## CsAu (Pm-3m), on the lattice of RbAu
LAK results
calculated Eg^dir: 1.888 eV

## 1T-tin diselenide (#164), under +6.75% shear between [112̄0] and [11̄00]
PW91 results
remark: doubtful: the gap is so narrow that the bands may be crossed or inverted
calculated Eg^dir: 0.784 eV
lab value: unstrained SnSe2 (P-3m1): smallest direct gap = 1.62 eV (optical measurement)

## monoclinic GeHf₂O₆ (#5)
HSE06@PBE results
calculated Eg^dir: 6.119 eV

## CuPt-type InGaAs₂
PBEsol0 results
calculated Eg^dir: 1.045 eV
lab value: Ga0.5In0.5As (alloy, F-43m): band gap = 0.72 eV (polycrystal, 300 K, direct, n = 5e16 to 2.5e18 cm-3, photoconductivity)

## willemite-II Si3N4 (I-43d), +3% biaxial strain in the (111) plane, other dimensions held
PBE0@PBE results
calculated Eg^dir: 5.828 eV
lab value: unstrained Si3N4 (cubic spinel, Fd-3m): band gap = 4.8 eV (powder, soft X-ray absorption and emission spectroscopy)

## Y3CF5 (P-62m)
GGA-PBEsol results
calculated Eg^dir: 1.292 eV

## BC2N (P2221), at 2 GPa
vdW-DF2 results
calculated Eg^dir: 2.627 eV

## rhombohedral aluminum fluoride
HSE06@PBE results
calculated Eg^dir: 9.887 eV
lab value: band gap = 11.0 eV (approximate value)

## HfSiC2 (P63mc)
HSE06@PBE results
calculated Eg^dir: 1.927 eV

## trigonal Mg₂SiO₄ (magnesium orthosilicate) (#164), ε_biax = +3% in the (101̄0) plane, all other strains zero
HSE06+D3(BJ) results
calculated Eg^dir: 6.104 eV
lab value: unstrained Mg2SiO4 (forsterite, Pnma): band gap = 8.7 eV (300 K, normal-incidence specular reflectance)

## cubic Mg₄HfSiO₈ (#216)
GGA-PBEsol results
calculated Eg^dir: 4.305 eV

## In2ClI (P4/mmm)
rSCAN results
calculated Eg^dir: 0.995 eV